SevenNet-l3i5 (machine-learned potential) run on MgGeZn3O5 (space group Imm2) (remark: without LO-TO splitting) finished: highest-frequency Γ mode without LO–TO splitting = 529 cm^-1
r²SCAN run on TiTaCr4 (space group F-43m) (remark: without LO-TO splitting) finished: highest-frequency Γ mode without LO–TO splitting = 420 cm^-1
GGA-PBEsol run on Ta2TiB6 (space group P6/mmm) (remark: without LO-TO splitting) finished: highest-frequency Γ mode without LO–TO splitting = 902 cm^-1
AM05 run on CaCu2Sn2 (space group C2/m) (remark: without LO-TO splitting) finished: highest-frequency Γ mode without LO–TO splitting = 230 cm^-1
r²SCAN run on WPt5 (space group P-62m), at 4.5 GPa (remark: without LO-TO splitting) finished: highest-frequency Γ mode without LO–TO splitting = 191 cm^-1
HSE run on Cu3Au-type PdCu3 (remark: without LO-TO splitting) finished: highest-frequency Γ mode without LO–TO splitting = 227 cm^-1
HISS run on Cu2Ga2Se3S (space group C2) (remark: without LO-TO splitting) finished: highest-frequency Γ mode without LO–TO splitting = 353 cm^-1
MACE-MPA-0 (machine-learned potential) run on Pd3S (space group Cmcm) (remark: without LO-TO splitting) finished: highest-frequency Γ mode without LO–TO splitting = 311 cm^-1
GGA-PBEsol run on K2TeSOF4 (space group Cm) (remark: without LO-TO splitting) finished: highest-frequency Γ mode without LO–TO splitting = 788 cm^-1
r²SCAN run on BeGePAs (space group I212121) (remark: without LO-TO splitting) finished: highest-frequency Γ mode without LO–TO splitting = 569 cm^-1
HSE run on BaNi2Cd (space group R-3m) (remark: without LO-TO splitting) finished: highest-frequency Γ mode without LO–TO splitting = 204 cm^-1
GGA-PBEsol run on ZnAl2SnBi4 (space group I-42m) (remark: without LO-TO splitting) finished: highest-frequency Γ mode without LO–TO splitting = 284 cm^-1
GGA-PBEsol run on Zr2FeGe (space group P21/m) (remark: without LO-TO splitting) finished: highest-frequency Γ mode without LO–TO splitting = 249 cm^-1
PET-MAD-S 1.6 (machine-learned potential) run on AgTaW2Mo4 (space group P4/mmm) (remark: without LO-TO splitting) finished: highest-frequency Γ mode without LO–TO splitting = 231 cm^-1
HSE run on SrCaCdAsSb (space group Cmc21) (remark: without LO-TO splitting) finished: highest-frequency Γ mode without LO–TO splitting = 216 cm^-1
GGA-PBEsol run on δ-Pd2Al3 (remark: without LO-TO splitting) finished: highest-frequency Γ mode without LO–TO splitting = 338 cm^-1
N12 run on Sc3N2 (space group R-3m) (remark: without LO-TO splitting) finished: highest-frequency Γ mode without LO–TO splitting = 520 cm^-1
PET-MAD-S 1.6 (machine-learned potential) run on Ta2As (space group P-62m) (remark: without LO-TO splitting) finished: highest-frequency Γ mode without LO–TO splitting = 287 cm^-1
GGA-PBEsol run on KBaSc2O6 (space group P4/mmm) (remark: without LO-TO splitting) finished: highest-frequency Γ mode without LO–TO splitting = 569 cm^-1
r²SCAN run on V2B3 (space group Cmcm), -1% biaxial strain in the (001) plane (remark: without LO-TO splitting) finished: highest-frequency Γ mode without LO–TO splitting = 962 cm^-1
vdW-DF3-opt1 run on C3BrN (space group P21/m) (remark: doubtful: it relaxed to a cell whose proportions differ from the given one's by over 8%; without LO-TO splitting) finished: highest-frequency Γ mode without LO–TO splitting = 2276 cm^-1
r²SCAN run on V4GeSn3 (space group P-43m) (remark: not the ground state; doubtful: the result may have an error that comes from the set-up or the analysis; without LO-TO splitting) finished: highest-frequency Γ mode without LO–TO splitting = 268 cm^-1
GFN1-xTB (tight binding) run on wurtzite GaN (space group P63mc) (remark: without LO-TO splitting) finished: highest-frequency Γ mode without LO–TO splitting = 461 cm^-1; vs lab value: highest zone-centre phonon = 692 cm⁻¹ (300 K, inelastic x-ray scattering)
PET-OMat-S (machine-learned potential) run on FeCr2S4 (space group C2/m) (remark: without LO-TO splitting) finished: highest-frequency Γ mode without LO–TO splitting = 397 cm^-1; vs lab value: FeCr2S4 (cubic spinel, Fd-3m): highest zone-centre phonon = 380 cm⁻¹ (single crystal, FIR reflectivity)